First-principles data

Q: What does BEEF-vdW give for AlGa2Ag3SeS5 (P1)?
A: The calculated smallest direct gap is 1.401 eV.

Task: estimate the DFT (r2SCAN) result for Li2Si3O7 (Pbcm) (+0.8% uniaxial strain along [100]).
Answer: calculated smallest direct gap 6.051 eV

Q: What does GW (G0W0@HSE06) give for MgLa2HfO6 (R-3) (on the lattice of MgLa2GeO6)?
A: The calculated smallest direct gap is 7.071 eV.

Task: estimate the HSEsol result for ScBiO3 (Cc) (at 2.5 GPa).
Answer: calculated smallest direct gap 3.794 eV

Q: What does M06 give for Zn2Hg2PbSe5 (R3m)?
A: The calculated smallest direct gap is 1.283 eV.

Q: What does hybrid DFT (HSE06) give for B5N2PAs2 (R3m)?
A: The calculated smallest direct gap is 1.099 eV.

Q: What does rVV10 give for C2I4O2Pt2 (C2/c) (-0.75% biaxial strain in the (001) plane)?
A: The calculated smallest direct gap is 1.435 eV.

Q: What does hybrid DFT (HSE06) give for Al3InSbAs3 (Pmm2)?
A: The calculated smallest direct gap is 1.472 eV.

Task: estimate the DFT (PBEsol) result for SnK2H5F (I4mm).
Answer: calculated smallest direct gap 1.754 eV

Task: estimate the DFT (LDA) result for C8H7ClO2Ru (P-1).
Answer: calculated smallest direct gap 2.575 eV

Task: estimate the hybrid DFT (HSE06) result for HfBaSb2O8 (P-3m1).
Answer: calculated smallest direct gap 4.304 eV and median energy of the optical transitions 10.14 eV

Q: What does DFT (r2SCAN) give for KAgHgS2 (C2/m) (+3% biaxial strain in the (010) plane)?
A: The calculated smallest direct gap is 0.632 eV.

Task: estimate the optB86b-vdW result for AuPF6 (F-43m).
Answer: calculated smallest direct gap 1.703 eV

Q: What does hybrid DFT (HSE06) give for Mg2PbS3 (P3m1)?
A: The calculated smallest direct gap is 2.368 eV and the hole mass (harmonic mean over directions) is 1.143 m_e.

Task: estimate the DD-r2SCANH result for AuS2Cl (C2221) (on the lattice of AuS2Br).
Answer: calculated smallest direct gap 2.210 eV

Q: What does revTPSS give for C6H6N2OSe2 (P21)?
A: The calculated smallest direct gap is 1.305 eV.

Q: What does DD-RSH-CAM give for CdZnSe4 (P21/c)?
A: The calculated smallest direct gap is 1.759 eV.

Task: estimate the PBE0 result for CdCu2SiS2Se2 (C2) (+1.5% shear strain between [100] and [010]).
Answer: calculated smallest direct gap 2.556 eV

Task: estimate the DFT (LDA) result for Cd5SeTe4 (I-4m2).
Answer: calculated smallest direct gap 0.379 eV
In the lab, Cd5SeTe4 (alloy, F-43m) shows a band gap of 1.43 eV (photoluminescence).

Task: estimate the DSH result for orthorhombic tridymite (SiO2) (C2221).
Answer: calculated smallest direct gap 10.64 eV
When SiO2 (P42/mnm) is measured, the optical gap is 8.75 eV (single crystal, 290 K, optical absorption threshold).

Task: estimate the GW (G0W0@r2SCAN) result for CdTeMoO6 (P21212).
Answer: calculated smallest direct gap 4.911 eV
In the lab, CdTeMoO6 (tetragonal, P-421m) shows a band gap of 3.59 eV.

Q: What does PBE0 give for ilmenite-type NbLiO3 (R-3)?
A: The calculated smallest direct gap is 6.285 eV.
Measurements on NbLiO3 (R3c) find a smallest direct gap of 3.9 eV (single crystal, 298 K, direct transition).

Q: What does DFT (r2SCAN) give for scheelite-type YVO4 (I41/a) (at 6 GPa)?
A: The calculated smallest direct gap is 3.146 eV.
In experiments on YVO4 (I41/amd) at ambient pressure, the optical gap is 4.0 eV (absorption edge, approximate).

Q: What does RS-DDH give for BiK2SbO4 (C2)?
A: The calculated smallest direct gap is 3.514 eV.

Task: estimate the DFT (PBEsol) result for Ga5CsS8 (C2/m).
Answer: calculated smallest direct gap 1.672 eV

Q: What does hybrid DFT (HSE06) give for AgLi2F3 (P-3m1)?
A: The calculated smallest direct gap is 4.292 eV, the hole mass (harmonic mean over directions) is 2.785 m_e and the median energy of the optical transitions is 13.38 eV.

Q: What does r2SCAN+D3(BJ) give for Te2Se (P63mc) (started as P63mc)?
A: The calculated smallest direct gap is 0.661 eV.

Q: What does evGW0@PBEsol give for β-InSe (at 0.5 GPa)?
A: The calculated smallest direct gap is 1.220 eV.
As measured, InSe (P63/mmc) has a band gap of 1.34 eV (as the energy of the lowest free exciton, at 17 K, by optical absorption, on a single crystal).

Task: estimate the GLLB-SC result for MgPbF4 (Cmcm) (on the lattice of BaMgF4).
Answer: calculated smallest direct gap 8.540 eV

Q: What does hybrid DFT (HSE06) give for alpha-BeO (-3.6% uniaxial strain along [1-100], other dimensions held)?
A: The calculated smallest direct gap is 9.886 eV, the hole mass (harmonic mean over directions) is 1.045 m_e, the energy relative to the unstrained cell is 13.73 meV/atom and the uniaxial stress, positive in tension is -17.89 GPa.
In experiments on unstrained BeO (P63mc), the band gap is 10.5 eV (300 K, average over anisotropy).

Q: What does HSE06+D3 give for CH5NO2 (Pc) (at 2 GPa)?
A: The calculated smallest direct gap is 6.346 eV.

Q: What does hybrid DFT (HSE06) give for Al6N5Sb (R3)?
A: The calculated smallest direct gap is 2.237 eV, the shear modulus (Hill average) is 81.89 GPa, the Young's modulus (Hill average) is 208.3 GPa, the elastic constant C11 is 271.3 GPa, the elastic constant C12 is 103.3 GPa and the elastic constant C13 is 82.85 GPa.